crystal & space group & system & lab value & theory & remark & average volume per atom [A^3/atom] \\
\hline
NiZn3 & I4/mmm & - & - & DFT (PBEsol) & - & 12.4 \\
Mo2RhAl & Pmmm & - & - & DFT-LDA & - & 14.2 \\
Cu2SnS3 & Imm2 & - & Cu2SnS3 (Cc): volume 20.11 Å³/atom (diffraction) & r2SCAN+D3(BJ)-ATM & - & 19.7 \\
CuPt4 & I4/m & +0.8% biaxial strain in the (001) plane & - & hybrid DFT (HSE06) & - & 14.7 \\
MgZnCdSe3 & P1 & - & - & DFT (r2SCAN) & - & 25.8 \\
CaZn4Te5 & I-4m2 & - & - & DFT-LDA & - & 29.5 \\
Cd2Ge2AsP3 & C2 & - & - & r2SCAN+rVV10 & - & 22.9 \\
V2Co3 & I4/mmm & - & - & MS-B86bl & - & 11.5 \\
LuInAl2O6 & P-3m1 & - & - & mBEEF & - & 11.1 \\
Sc4Sb3Se & Pm-3m & - & - & PET-OMAD-S (machine-learned potential) & - & 23.3 \\
ScRh3 & P6_3/mmc & - & ScRh3 (Pm-3m): volume 14.81 Å³/atom (diffraction) & AM05 & - & 14.5 \\
LaMn2Si2 & I4/mmm & - & volume 17.96 Å³/atom (diffraction) & hybrid DFT (HSE06) & doubtful & 19.6 \\
CaCd4Zn2 & I4/mmm & - & - & r2SCAN+SOC & - & 20.6 \\
Sr2ScAg3 & P4/mmm & - & - & DFT (PBEsol) & - & 24.8 \\
RuNi2Al3 & P4/mmm & - & - & DFT (PBEsol) & - & 12.3 \\
orthorhombic ZnGeN2 & Pna21 & +2.25% biaxial strain in the (001) plane & unstrained ZnGeN2 (Pna21): volume 11.40 Å³/atom (diffraction) & SOGGA11 & - & 11.7 \\
Mg2PbSnS4 & Pmm2 & - & - & DFT-LDA & - & 20.8 \\
MgHgS2 & P-4m2 & external pressure of 1 GPa & - & DFT-LDA & - & 22.8 \\
Li2HgSiSe4 & I-4 & - & - & OFR2 & - & 23.8 \\
NbW4Mo & C2/m & external pressure of 4 GPa & - & hybrid DFT (HSE06) & - & 15.8 \\
Hf2NbS3Te3 & P3m1 & - & - & r2SCAN+rVV10 & - & 25.1 \\
AgSbS & Pnma & - & - & PET-OMat-S (machine-learned potential) & - & 27.6 \\
Cr2AlC (chromium aluminium carbide) & C2/m & - & - & MACE-MPA-0 (machine-learned potential) & - & 11.0 \\
TaVGa & Imma & - & - & DFT (PBEsol) & - & 14.8 \\